Computed values

Within HSE06, AlB2-type MgB2 [P6/mmm] is found to have a formation energy of -0.1 eV/atom. When it is measured, the formation enthalpy is -51.5 kJ/mol (calorimetry). InAl2GaO6 [Cm] was studied in SOGGA, where its formation energy equals -2.3 eV/atom. Within WC, trigonal In3Al3PAs5 [P3m1] (remark: doubtful: it includes the strain energy of another functional's geometry) is found to have a formation energy of -0.3 eV/atom. Within r2SCAN, tetragonal RhNbO4 [I4_1md] is found to have a formation energy of -2.1 eV/atom. Within r²SCAN+SOC, tetragonal ZrAlZn [I4mm] is found to have a formation energy of -0.3 eV/atom. In5P2As2Sb [Imm2] was studied in r2SCAN, where its formation energy equals -0.3 eV/atom. monoclinic Mg2ScPd2 [C2/m] was studied in WC, where its formation energy equals -0.6 eV/atom. Within PBEsol+D3(BJ), tetragonal Ga2AlBAs4 [I-42m] (remark: doubtful: it includes the strain energy of another functional's geometry) is found to have a formation energy of -0.2 eV/atom. Within LDA, triclinic Ba4Y3BiO10 [P1] (remark: doubtful: it includes the strain energy of another functional's geometry) is found to have a formation energy of -3.1 eV/atom. Within r2SCAN, monoclinic La2Ti2O7 [C2/m] is found to have a formation energy of -3.6 eV/atom. Within PET-OMAD-S (machine-learned potential), tetragonal Pb4SbSe2Br [I4/mmm] is found to have a formation energy of -0.4 eV/atom. RuNiSi2 [P4mm] was studied in optB88-vdW, where its formation energy equals -0.4 eV/atom. Ta3WV4Ge4 [I4mm] was studied in PBEsol, where its formation energy equals -0.3 eV/atom. Within r2SCAN, monoclinic ordered In0.25Ga0.25Al0.5N [Cm] is found to have a formation energy of -1.0 eV/atom. Within BEEF-vdW, tetragonal Mg2ScSn [P4/mmm] is found to have a formation energy of -0.4 eV/atom. Within r2SCAN, tetragonal ordered K0.75Rb0.25SrBi [I4mm] is found to have a formation energy of -0.9 eV/atom. tetragonal LaHf2Ga2 [I4/mmm] was studied in SG4, where its formation energy equals -0.4 eV/atom. Within PBEsol+D3(BJ), monoclinic ordered AlSe0.25S0.75 [Cm] is found to have a formation energy of -0.8 eV/atom. Within optB88-vdW, rhombohedral LaNi2Mg [R-3m] is found to have a formation energy of -0.3 eV/atom. Within optB88-vdW, W3Nb [Ama2] (remark: doubtful: it includes the strain energy of another functional's geometry) is found to have a formation energy of 0.1 eV/atom. Within TM, cubic Al4P3N [Pm-3m] is found to have a formation energy of -0.2 eV/atom. CdGaAsS [R3m] was studied in LDA, where its formation energy equals -0.5 eV/atom. monoclinic ordered Cs0.25Rb0.75Br2 [Cm] was studied in PET-OMAD-S (machine-learned potential), where its formation energy equals -1.3 eV/atom. tetragonal NaInGa2S4 [I4/m] was studied in HSE06, where its formation energy equals -0.8 eV/atom. Within PET-OMat-S (machine-learned potential), Ba3Pt3AlZn2In3 [Cm] is found to have a formation energy of -0.6 eV/atom. orthorhombic NaKAuP [Ama2] was studied in LDA, where its formation energy equals -0.5 eV/atom. Within optPBE-vdW, tetragonal RuPt2Li [P4/mmm] is found to have a formation energy of -0.2 eV/atom. Zr4PtCu [I422] was studied in WC (remark: doubtful: it includes the strain energy of another functional's geometry), where its formation energy equals -0.5 eV/atom. Within PET-MAD-S 1.6+D3(BJ) (machine-learned potential), rhombohedral Ba2AuSb [R-3m] is found to have a formation energy of -1.1 eV/atom. Within optB86b-vdW, rhombohedral ordered In0.6Al0.4As0.4Sb0.6 [R3m] (remark: doubtful: it includes the strain energy of another functional's geometry) is found to have a formation energy of -0.1 eV/atom. Within PET-MAD-S 1.6 (machine-learned potential), orthorhombic MgSc2Ta [Cmmm] is found to have a formation energy of 0.0 eV/atom. cubic ordered Hf0.25Zr0.75N [Pm-3m] was studied in PET-OMat-S (machine-learned potential), where its formation energy equals -1.8 eV/atom.